First-principles data

DFT (PBE) predicts that an atomically thin sheet of SnGeTe2 (remark: doubtful) has a CBM depth below vacuum of 3.55 eV.
DFT (LDA) predicts that the (11-20) facet of MgZnSe2 (R3m) (6.1 Å film) has a CBM depth below vacuum of 3.73 eV.
WC gives the (11-20) facet of wurtzite aluminum phosphide (P6_3mc) (5.8 Å film) a CBM depth below vacuum of 4.57 eV.
PBE+D3(BJ) gives the (11-20) facet of Al3P2As (P3m1) (9.8 Å film) a CBM depth below vacuum of 4.66 eV.
RPBE predicts that a (010) thin film of InAl2P3 (about 12 Å thick ({110} on the underlying cubic axes), with Sb for the outermost P) has a CBM depth below vacuum of 4.07 eV.
PW91 gives the (010) facet of Al4P3As (Cm) (3.9 Å film) a CBM depth below vacuum of 3.56 eV.
DFT (r2SCAN) predicts that the (100) facet of In5P2Sb3 (Imm2) (8.9 Å film) has a CBM depth below vacuum of 3.75 eV.
DFT (PBE) predicts that the (11-20) surface of CdZnTe2 (P3m1) (9.0 Å film) has a CBM depth below vacuum of 3.67 eV.
As measured, CdS (P63mc) has an electron affinity of 4.8 eV (single crystal, photoemission). PBE+D3(BJ) gives the (10-10) surface of wurtzite CdS (P63mc) (7.3 Å film) a CBM depth below vacuum of 4.35 eV.
LAK gives the (111) facet of cubic silver oxide (5.6 Å film) a CBM depth below vacuum of 4.70 eV.
DFT (r2SCAN) predicts that the (110) surface of zinc-blende GaBi (F-43m) (11.2 Å film) has a CBM depth below vacuum of 4.03 eV.
Experiment gives the (110) surface of ZnS (F-43m) an electron affinity of 3.8 eV ((110) face, photoemission ionisation energy minus band gap). hybrid DFT (HSE06) gives the (110) facet of zincblende zinc sulfide (F-43m) (15.2 Å film) a CBM depth below vacuum of 3.15 eV.
RPBE gives the (11-20) facet of PbCdTe2 (R-3m) (11.2 Å film) a CBM depth below vacuum of 4.31 eV.
DFT (r2SCAN) gives the (010) surface of SrSnS3 (Pnma) (7.7 Å film) a CBM depth below vacuum of 4.19 eV.
DFT (LDA) gives an atomically thin sheet of Pt2SSe3 (Pm) (2 layers) (remark: doubtful) a CBM depth below vacuum of 4.72 eV.
DFT (PBEsol) gives an atomically thin sheet of Sn2PtSSe5 (remark: doubtful) a CBM depth below vacuum of 4.72 eV.
DFT (PBE) gives the (110) surface of LiCuO (I4/mmm) (6.0 Å film) a CBM depth below vacuum of 2.30 eV.
DFT (PBE) predicts that the (001) surface of SnGeO4 (P21/c) (9.9 Å film) has a CBM depth below vacuum of 6.86 eV.
PBE+D3(BJ) gives the (001) facet of GeSiO4 (C2) (6.3 Å film) a CBM depth below vacuum of 5.20 eV.
PW91 gives an atomically thin sheet of antimony telluride a CBM depth below vacuum of 4.16 eV.
DFT (PBE) gives an atomically thin sheet of In5GaTe6 a CBM depth below vacuum of 3.83 eV.
DFT (PBEsol) predicts that the (100) facet of SnSiO4 (P-42_1m) (8.9 Å film) has a CBM depth below vacuum of 5.75 eV.
PBE+D3 predicts that the (100) facet of InGa2Al2Sb5 (Imm2) (8.9 Å film) has a CBM depth below vacuum of 3.85 eV.
When TiO2 (rutile, P42/mnm) is measured, the electron affinity is 3.9 eV (approximate). DFT (PBE) predicts that the (100) facet of baddeleyite titanium dioxide (14.1 Å film) has a CBM depth below vacuum of 5.33 eV.